[PBEsol] NaZrTi4NbSi10As2 in Amm2: net spin moment = 0.00 μ_B/atom
[r²SCAN] orthorhombic GdTi4C2O4 in Cmcm, orthorhombic (remark: the magnetic order is undecided): net spin moment = 0.62 μ_B/atom
[an estimate of Ce³⁺'s light (PBEsol ΔSCF and a learned potential's force constants, scaled to measurement)] Sr2Si5N8 in Cc: est. Ce(III) 5d-to-4f transition energy in emission = 2.72 eV
[r²SCAN] monoclinic CrSi11O25 in P2, monoclinic: ΔH_f = -2.81 eV atom⁻¹
[r2SCAN+D4] GeSbBr in P-3m1: elastic shear modulus = 12 GPa, Young's modulus = 30 GPa
[r2SCAN+rVV10] Chevrel-phase ThMo6S8: volume = 18.1 Å^3/atom
[r2SCAN+rVV10] tetragonal LiMg2InTe4 in I-42m, tetragonal: ΔH_f = -0.89 eV atom⁻¹
[r²SCAN] rhombohedral Sr3CaZrO6 in R-3c, rhombohedral: bulk elastic modulus = 98 GPa
[r2SCAN+U] monoclinic Ba4CeMn3(PO4)8 in C2/m, monoclinic (remark: the magnetic order is undecided): site magnetic moment (max.) = 2.64 Bohr magnetons, magnetization = 0.05 T, energetic preference for ferromagnetism over the lowest-lying alternative ordering = -3 meV per magnetic atom
[r²SCAN] tetragonal YbB4 in P4/mbm, tetragonal (remark: the magnetic order is undecided): net spin moment = 0.00 μ_B/atom
[r2SCAN+rVV10] (331)-oriented cubic PtPbBi surface in F-43m, cubic: surface energy per unit area = 0.66 J/m^2
[r²SCAN] Mn3GeC in Pm-3m: volume = 12.8 Å^3/atom [experimental value: Mn3GeC (I4/mcm): volume 11.68 Å³/atom (diffraction)]
[r²SCAN] tetragonal Pd6AuAl in I4_1/amd, tetragonal: calculated electronic band gap = 0.00 eV
[the study of adsorption in HSE06 (starting from r2SCAN's structures)] (001)-oriented orthorhombic TlScHfSe4 surface in Pnma, orthorhombic: ΔE_ads(CO) at the HSE06 level = -0.43 eV
[r2SCAN+rVV10] shcherbinaite (V2O5), (001) face: VBM depth below vacuum = 9.02 eV
[r²SCAN] TaPd6Al in P63/mmc, (10-10) surface: surface energy per unit area = 1.93 J/m^2
[r²SCAN] rhombohedral Pb2Mo3O8 in R3m, rhombohedral: elastic shear modulus = 35 GPa, Young's modulus = 83 GPa
[an estimate of Ce³⁺'s light (r2SCAN+U ΔSCF and a learned potential's force constants, scaled to measurement)] Gd3Al5O12 garnet: est. Ce(III) 5d-to-4f transition energy in emission = 2.16 eV
[HSE06] Ba2CuGaS4 in I-4: calculated electronic band gap = 2.53 eV
[r²SCAN] (001)-oriented orthorhombic Cs2RbTeF surface in Imma, orthorhombic: VBM depth below vacuum = 2.50 eV
[HSE06] Ga2Ge2O7 in P2/m: calculated electronic band gap = 3.83 eV
[r²SCAN] (100)-oriented orthorhombic HfSnO4 surface in Cmmm, orthorhombic: E_ads(H) on an anion = -0.74 eV
[r²SCAN] orthorhombic Ti2Os3Si in Immm, orthorhombic: calculated density = 13.84 g/cm^3, E_coh = 7.12 eV atom⁻¹, total DOS at the Fermi energy = 0.073 per eV per atom
[r²SCAN] (001)-oriented monoclinic Cu7Pd24InS14 surface in Cm, monoclinic (remark: on the Pd2InS side of (001), nearest to Pd): r2SCAN H2(g) dissociative chemisorption barrier = 0.06 eV
[r2SCAN+rVV10] As4S4 in C2/c, (010) surface: surface energy per unit area = 0.19 J/m^2
[r2SCAN+rVV10] triclinic Mg8Hg22BeRhSe32 in P1, triclinic: calculated electronic band gap = 0.26 eV
[HSE06] tetragonal ordered Mg0.5Cd0.5S in P-4m2, tetragonal: calculated electronic band gap = 3.15 eV
[r²SCAN] Mo2Pt in P21/m, (001) surface, slab: large: F adsorption energy (r2SCAN) = -0.65 eV
[the study of adsorption in HSE06+D4 (starting from r2SCAN's structures)] Sc2BC2 in I4/mmm, (001) surface: adsorption energy ΔE_H calculated with HSE06+D4 = -0.22 eV
[r²SCAN] trigonal KCu3S2 in P-3m1, trigonal: elastic shear modulus = 12 GPa, Young's modulus = 30 GPa
[r²SCAN] triclinic Li8Al2S7 in P-1, triclinic: volume = 18.7 Å^3/atom
[r2SCAN, against HSE06's band edges] La2GaAlO6 in R-3, O vacancy: donor depth below E_c = 2.34 eV, deepest defect level measured from the nearest band edge = 2.47 eV